DFT results

crystal & space group & experiment & method & V/N [A^3/atom] \\
\hline
monoclinic KTlHfCl$_6$ & Pc & - & HSEsol & 29 \\
hexagonal La$_4$Y$_3$Pd$_3$ & P6$_3$mc & - & PBE & 30 \\
Mg3(BO3)(OH)3 & P63/m & volume 8.27 Å³/atom (diffraction) & r2SCAN+rVV10 & 8 \\
SiCO4 & I-4 & - & r2SCAN & 10 \\
monoclinic BiBrF$_8$ & P2/c & - & r2SCAN+D4 & 16 \\
monoclinic CsBaCoFeO$_4$ & C2/m & - & r2SCAN & 17 \\
tetragonal CaCoPH & P4/nmm & - & r2SCAN & 14 \\
Li3CuBe2Se4 & I-42m & - & r2SCANh & 17 \\
tetragonal BaCdCo$_2$O$_5$ & P4/mmm & - & r2SCAN+U+rVV10 & 12 \\
monoclinic Na$_2$PdBr$_4$ & P2$_1$/c & - & r2SCAN+rVV10 & 27 \\
tetragonal TaBO$_4$ (tantalum borate) & I4$_1$/amd & volume 8.82 Å³/atom (diffraction) & r2SCAN+rVV10 & 9 \\
monoclinic K$_5$I$_4$Br & C2/m & - & r2SCAN+rVV10 & 41 \\